Calculated properties

1. orthorhombic ordered Sn<sub>0.3</sub>Ge<sub>0.3</sub>Si<sub>0.4</sub> (No. 44): DFT-LDA computed band-gap energy 0.00 eV
2. Sn<sub>2</sub>Ge<sub>2</sub>SSe<sub>3</sub>, two-dimensional structure, +1% biaxial strain in its plane: HSEsol computed band-gap energy 1.45 eV
3. orthorhombic ordered HfS<sub>1.5</sub>Se<sub>0.5</sub> (No. 44): DFT (PBEsol) computed band-gap energy 0.15 eV
4. trigonal CdZn<sub>2</sub>S<sub>3</sub> (No. 156): HSE06@PBE computed band-gap energy 2.37 eV
5. orthorhombic TaRuIrCo (No. 47), -1.6% uniaxial strain along [100]: WC computed band-gap energy 0.00 eV
6. CuAu-ordered Al<sub>0.5</sub>Ga<sub>0.5</sub>N (No. 115): DFT-LDA computed band-gap energy 3.03 eV
7. tetragonal AgAlO<sub>2</sub> (No. 107), at 8 GPa: PBE+D2 computed band-gap energy 0.00 eV; vs measured: AgAlO2 (Pna21) at ambient pressure: band gap = 2.95 eV (powder)
8. tetragonal Hf<sub>2</sub>GeSiTe<sub>2</sub> (No. 115), +1% biaxial strain in the (001) plane: optB88-vdW computed band-gap energy 0.00 eV